First-principles data

At the r2SCAN level, NiZr$_{2}$Sc (Cmcm) shows a V/N of 19.9 Å3/atom. According to r2SCAN, AuSrBaN (Cmcm) has a V/N of 25.5 Å3/atom. According to r2SCAN, CoGe2 (Fm-3m) has a V/N of 14.6 Å3/atom. According to r²SCAN+U, Mo$_{3}$GdBaKO$_{12}$ (Cc) has a V/N of 15.2 Å3/atom. At the r2SCAN level, Sc4GeTe3 (Cmmm) shows a V/N of 24.5 Å3/atom. Measurements on Fe4Cu3NdO12 (Im-3) find a volume of 9.92 Å³/atom (300 K, diffraction). According to r²SCAN+U+rVV10, quadruple perovskite Fe$_{4}$Cu$_{3}$NdO$_{12}$ has a V/N of 10.1 Å3/atom. At the r2SCAN level, AgV$_{2}$N (P6$_{3}$/mmc) shows a V/N of 12.4 Å3/atom. According to r2SCAN, Y3Se3S (I4132) has a V/N of 26.2 Å3/atom. According to rev-vdW-DF2, GaRhSr$_{2}$ (R3m) has a V/N of 32.1 Å3/atom. Experimentally, PtGe2 (Pnnm) has a volume of 17.39 Å³/atom (diffraction). According to LDA, PtGe$_{2}$ (Pnnm) has a V/N of 17.1 Å3/atom. According to r2SCAN, TiFeBiSrO$_{6}$ (R3) has a V/N of 12.4 Å3/atom. Experiment gives VAgO3 (C2/c) a volume of 14.08 Å³/atom (diffraction). According to r²SCAN+rVV10, β-VAgO$_{3}$ (Cm) has a V/N of 12.2 Å3/atom. At the HSE06 level, Ga$_{2}$Ge$_{2}$O$_{7}$ (C2/c) shows a V/N of 12.2 Å3/atom. According to r2SCAN, WLa$_{2}$SrO$_{7}$ (P2$_{1}$/c) has a V/N of 14.2 Å3/atom. At the optB86b-vdW level, ThLaN$_{2}$ (R$\bar{3}$m) shows a V/N of 17.7 Å3/atom. At the r2SCAN level, ordered In$_{1.5}$Ga$_{0.5}$O$_{3}$ (R$\bar{3}$) shows a V/N of 12.2 Å3/atom. At the r2SCAN level, PdYSi (Pmmn) shows a V/N of 18.8 Å3/atom. According to r2SCAN, Al$_{2}$Ru$_{3}$B$_{2}$ (Cmmm) has a V/N of 11.1 Å3/atom. According to r2SCAN, VTiC$_{2}$ (R$\bar{3}$m) has a V/N of 9.5 Å3/atom. At the r2SCAN level, Al$_{2}$Co$_{3}$Si (P4/mmm) shows a V/N of 11.0 Å3/atom. In the lab, GaAgTe2 (I-42d) shows a volume of 29.51 Å³/atom (diffraction). According to HSE06+D3, GaAgTe$_{2}$ (I$\bar{4}$2d) has a V/N of 29.2 Å3/atom. According to r²SCAN+U, MnLaSrSbO$_{6}$ (Pc) has a V/N of 13.3 Å3/atom. Experimentally, Ca3PN (Pm-3m) has a volume of 21.16 Å³/atom (diffraction). According to r2SCAN, cubic antiperovskite Ca$_{3}$PN has a V/N of 20.8 Å3/atom. At the r²SCANh level, CdHgTeSe (R3m) shows a V/N of 31.9 Å3/atom. At the r²SCAN+U level, MnMg$_{2}$F$_{6}$ (P$\bar{3}$1m) shows a V/N of 11.5 Å3/atom. According to HSE06+D3, BiGa$_{2}$As (I$\bar{4}$2d) has a V/N of 25.8 Å3/atom. According to B3LYP, BeMgGe$_{2}$As$_{4}$ (I$\bar{4}$) has a V/N of 23.0 Å3/atom. At the r²SCANh level, Cs2SbBr5 (I4mm) shows a V/N of 41.4 Å3/atom. According to r2SCAN, Ag$_{2}$Pd$_{5}$Th (I4/mmm) has a V/N of 17.2 Å3/atom. At the r2SCAN level, Cu$_{3}$YSe$_{3}$ (R$\bar{3}$) shows a V/N of 19.7 Å3/atom. At the r2SCAN level, Sn$_{3}$BaO$_{4}$ (R3m) shows a V/N of 20.5 Å3/atom. According to r2SCAN, HfBa$_{2}$S$_{4}$ (I4/mmm) has a V/N of 27.7 Å3/atom.